bcc molybdenum, at 5 GPa by PBE => density of states within about 0.2 eV of the Fermi level 0.631 states/eV per atom, mean Fermi velocity 7.905 10⁵ m/s
LiGa3 (space group Pm-3m), on the lattice of LiAl3 by LDA (remark: without LO-TO splitting) => top optical phonon 324 cm-1
magnesium dihydride (MgH₂) (space group Imma, #74), started as C2/m by LAK => energy relative to the rutile structure 96.76 meV/atom
GeBiSbTe₄ (space group R3m, #160), +1.5% shear strain between [1-100] and [11-20] by rev-vdW-DF2 => mean distance to the nearest neighbour 3.003 Å, shortest distance from Sb to its first shell of neighbours 3.026 Å, longest distance from Sb to its first shell of neighbours 3.169 Å
Ga₃Al₂PAs₄ (space group R3m, #160) by MACE-MPA-0+D3(BJ) (machine-learned potential) => elastic constant C44 32.97 GPa
Al7InN4P4 (space group Cm), +3% biaxial strain in the (010) plane by PBE => lattice constant a 11.92 Å, lattice constant b 6.908 Å, lattice constant c 8.614 Å, density 3.080 g/cm³, mean distance to the nearest neighbour 2.082 Å, shortest distance from P to its first shell of neighbours 2.343 Å
nickel (Ni) (space group Fm3̄m, #225) by PBEsol => elastic constant C12 185.2 GPa, elastic constant C44 150.9 GPa, largest spin moment on one atom 0.653 μB, Poisson's ratio (Hill average) 0.295, longitudinal speed of sound in a polycrystal 6.320 km/s, transverse speed of sound in a polycrystal 3.405 km/s; vs expt.: C12 147.3 GPa (fcc), C44 125 GPa (single crystal, 300 K), ordered moment 0.6 μB (for Ni, reduced to saturation at 0 K), Poisson's ratio 0.31 (polycrystal, 295 K), longitudinal speed of sound 5814 m/s (293 K, unmagnetized, hard), transverse speed of sound 3.13 km/s (polycrystal)
BiSbTe₃ (space group Cm, #8) by PET-OMat-S+D3(BJ) (machine-learned potential) => bulk modulus 36 GPa
hafnium(IV) oxide (HfO₂) (space group P4₂/nmc, #137), +4.5% biaxial strain in the (001) plane by PBEsol => lattice constant a 3.712 Å, lattice constant c 5.059 Å, density 10.03 g/cm³, mean distance to the nearest neighbour 2.099 Å, shortest distance from O to its first shell of neighbours 2.099 Å, longest distance from O to its first shell of neighbours 2.685 Å; vs expt.: unstrained HfO2 (phase not stated): density 10.2 g/cm³
niobium monophosphide (NbP) (space group I4₁md, #109), -1% biaxial strain in the (001) plane by MACE-MPA-0 (machine-learned potential) => energy relative to the unstrained cell 4.012 meV/atom, mean in-plane stress, positive in tension -4.212 GPa
ScPb₂NbO₆ (space group Amm2, #38), +2% biaxial strain in the (100) plane, other dimensions held by PET-OMAD-S (machine-learned potential) => energy relative to the unstrained cell 6.754 meV/atom, mean in-plane stress, positive in tension 3.659 GPa
NaNbSe₂ (space group P6₃/mmc, #194), -1.2% biaxial strain in the (0001) plane by r2SCAN (remark: doubtful) => hole mass (harmonic mean over directions) 0.779 m_e
Nb₂Si₃C₅ (space group R3m, #160) by PBEsol => lattice constant a 3.167 Å, lattice constant c 40.55 Å, density 4.670 g/cm³, mean distance to the nearest neighbour 1.946 Å
ditantalum pentoxide (Ta₂O₅) (space group Pbam, #55) by PBEsol => volume 17 Å³/atom; vs expt.: Ta2O5 (Pmmm): volume 12.73 Å³/atom (diffraction)
BaPdNiAs₂ (space group I4̄m2, #119), -0.5% biaxial strain in the (110) plane by PBEsol => calculated band gap 0.0 eV
rhombohedral germanium(II) telluride, -0.8% biaxial strain in the (11-20) plane by LDA (remark: doubtful: the gap is so narrow that the bands may be inverted) => hole mass (harmonic mean over directions) 0.134 m_e; vs expt.: GeTe (R3m): hole mass 0.3 m_e (2e+20 carriers per cm³, density-of-states)